Simulation summary

With r2SCAN+D3(BJ), we obtain for trigonal In2CS [P3m1] ((0001) plane strained biaxially by -1%) a strain-induced change in total energy of 2.593 meV atom⁻¹ and a mean in-plane stress σ∥ (positive = tensile) of -2.011 GPa.

With DFT-PBE, we obtain for tetragonal ordered Hf0.5Ti0.5O2 [P-42_1m] a mean atomic volume of 11.7 A^3/atom.

With DFT (LDA), we obtain for cubic V-Ag compound VAg3 [Pm-3m] (uniaxial [111] strain of -1%) a magnetic moment of 0.84 Bohr magnetons per atom.

Calculations on trigonal Ta3Mo2CrN6 (tantalum molybdenum chromium nitride) [P3m1] ((0001) plane strained biaxially by -0.5%) with MACE-MPA-0 (machine-learned potential) yield a strain-induced change in total energy of 1.073 meV atom⁻¹ and a mean in-plane stress σ∥ (positive = tensile) of -3.364 GPa.

Calculations on trigonal ordered Sn0.25Si0.75O2 [P3m1] with DFT-PBE yield a hole effective mass mh* harmonically averaged over directions of 2.176 m_0.

Calculations on trigonal ordered W0.5Mo0.5N [P3m1] (P3m1-ordered, unlike-pair fraction 12%) with DFT-PBE yield an electronic density of states near the Fermi level (within about 0.4 eV) of 0.385 states/eV per atom.

With MACE-MPA-0 (machine-learned potential), we obtain for monoclinic TaSiC2 [Pm] ((001) plane strained biaxially by +2%) a mean atomic volume of 12.6 A^3/atom.

As measured, Mn3Ge (Pm-3m) has a = 3.802 Å (powder, X-ray Rietveld refinement). With DFT-PBEsol, we obtain for cubic Mn3Ge (manganese germanide) [Pm-3m] a crystallographic density Dx of 8.427 g/cm^3, an average nearest-neighbor distance of 2.548 Å, a unit cell dimension a of 3.603 Å and an average Mn-site bond length (12 nearest neighbors) of 2.548 Å.

Experimentally, TiO2 (anatase, I41/amd) has an electron mass of 1 m_e (smallest effective mass, slightly oxygen-deficient). With DFT-r2SCAN, we obtain for rutile titanium(IV) oxide [P4_2/mnm] (remark: doubtful) an average electron effective mass of 0.88 m_0.

Calculations on rhombohedral magnesium silicon nitride (MgSiN2) [R3m] ((0001) plane strained biaxially by +3%) with SevenNet-0 (machine-learned potential) yield a mean atomic volume of 11.7 A^3/atom.

With rev-vdW-DF2, we obtain for BiCoO2S [Pmm2] a unit cell dimension a of 3.583 Å, a lattice parameter b of 4.248 Å, a cell parameter along the c axis of 4.903 Å, a crystallographic density Dx of 7.388 g/cm^3, an average nearest-neighbor distance of 2.053 Å and a shortest center-to-vertex distance in the Bi coordination polyhedron of 2.509 Å.

Experiment gives ZrRuSi (P-62m) at ambient pressure a = 6.684, c = 3.672 Å. With DFT-PBEsol, we obtain for hexagonal ZrRuSi (zirconium ruthenium silicide) [P-62m] (P = 6 GPa) a unit cell dimension a of 6.588 Å, a cell parameter along the c axis of 3.626 Å, a crystallographic density Dx of 8.055 g/cm^3, an average nearest-neighbor distance of 2.538 Å, a shortest center-to-vertex distance in the Zr coordination polyhedron of 2.687 Å and a distance from zirconium to the furthest atom in its first coordination sphere of 2.991 Å.

With PET-OMat-S (machine-learned potential), we obtain for HgZnTe2 [R3m] a lowest zone-center optical phonon frequency (negative if imaginary) of 27.48 1/cm.

Calculations on monoclinic NbW3S4Se4 [Pm] (uniaxial [010] strain of +0.75%) with r2SCAN+D3(BJ) yield a unit cell dimension a of 5.654 Å, a lattice parameter b of 3.300 Å, a cell parameter along the c axis of 12.64 Å, a crystallographic density Dx of 7.661 g/cm^3, an average nearest-neighbor distance of 2.450 Å and a shortest center-to-vertex distance in the Nb coordination polyhedron of 2.435 Å.

With GFN1-xTB (tight binding), we obtain for rhombohedral gallium monophosphide (GaP) [R-3m] ((0001) plane strained biaxially by -1.5%) a strain-induced change in total energy of 3.873 meV atom⁻¹ and a mean in-plane stress σ∥ (positive = tensile) of -1.798 GPa.

With DFT-PBEsol, we obtain for orthorhombic Ni-Au-Cd compound Ni3Au2Cd3 [Pmmm] (+3.38% shear deformation between [100] and [001]) an electronic density of states near the Fermi level (within about 0.2 eV) of 0.429 states/eV per atom.